* defect chalcopyrite CdIn2Te4 [I-4]: SevenNet-l3i5 (machine-learned potential) volume 37.5 Å³/atom [measured: volume 34.10 Å³/atom (diffraction)]
* AgCo [P-6m2, No. 187], -2% uniaxial deformation along [11-20]: EAM (force field) volume 14.2 Å³/atom
* InGa3Se3S [P3m1]: DFT (LDA) volume 23.9 Å³/atom
* BaPbFeBiO6 [F-43m]: DFT-PBE volume 14.7 Å³/atom